orthorhombic Lu2Mo3O12 was studied in HSE06, where its calculated VBM–CBM gap equals 5.5 eV. Ag2CdSiS4 [I-42m] was studied in HSE06, where its calculated VBM–CBM gap equals 2.1 eV. In the lab, Ag2CdSiS4 (Pmn21) shows a band gap of 2.56 eV (powder, diffuse reflectance). Sr2Al2O5 [Pbca] was studied in r²SCAN, where its calculated VBM–CBM gap equals 4.9 eV. Within HSEsol, Mg3Se2S [P-3m1] is found to have a calculated VBM–CBM gap of 2.8 eV. Within HSE06, TbScS3 [Pnma] (remark: 4f levels left out) is found to have a calculated VBM–CBM gap of 2.8 eV. Within HSE06, CdInON [Pca21] is found to have a calculated VBM–CBM gap of 0.7 eV. Within r2SCAN+rVV10, Nd4ZnTe3 [Pm-3m] (remark: 4f levels left out) is found to have a calculated VBM–CBM gap of 0.0 eV. CuMnInSe3 [Cm] was studied in r2SCAN+rVV10, where its calculated VBM–CBM gap equals 0.6 eV. spinel CdAl2O4 [Fd-3m] was studied in r²SCAN, where its calculated VBM–CBM gap equals 3.4 eV. HgCd4Se5 [R3m] was studied in HSE06, where its calculated VBM–CBM gap equals 1.0 eV. stannite Cu2HgGeTe4 [I-42m] was studied in HSE06, where its calculated VBM–CBM gap equals 0.4 eV. Ti3NbN4 [Pm-3m] was studied in r²SCAN, where its calculated VBM–CBM gap equals 0.0 eV. CaB2C2 [I4/mcm] was studied in HSE06, where its calculated VBM–CBM gap equals 1.0 eV. B20 RuGe was studied in HSE06, where its calculated VBM–CBM gap equals 0.6 eV. Experiment gives RuGe (P213) a band gap of 0.15 eV (B20 cubic, ceramic, electrical resistivity). Within HSE06, Ag2PtF6 [P-31m] is found to have a calculated VBM–CBM gap of 3.5 eV. CuZn2GaTe4 [I-42m] was studied in an optimally tuned hybrid with spin-orbit coupling, where its calculated VBM–CBM gap equals 1.7 eV. RbK2TbV2O8 [P-3m1] was studied in TASK (remark: 4f levels left out), where its calculated VBM–CBM gap equals 4.3 eV. Cs2LiLa(BO3)2 [Pbcm] was studied in r²SCAN, where its calculated VBM–CBM gap equals 5.0 eV. Within HSE06, KBa4Sb3O [I4/mcm] is found to have a calculated VBM–CBM gap of 1.6 eV. Within HSE06, KAgZrTe3 [Cmcm] (remark: without spin-orbit coupling) is found to have a calculated VBM–CBM gap of 0.2 eV. Within r2SCAN+U+rVV10, Li7W5O16 [P1] is found to have a calculated VBM–CBM gap of 1.5 eV. Within r2SCAN+U, Pb5Ti5O14 [P1] is found to have a calculated VBM–CBM gap of 0.9 eV. Within HSE06, Cs2Ag2TiS4 [P42/mcm] is found to have a calculated VBM–CBM gap of 2.4 eV. When it is measured, the optical gap is 2.44 eV (at an unstated temperature, from optical measurements). Within HSE06, CuSn2Sb3 [Cc] is found to have a calculated VBM–CBM gap of 0.0 eV.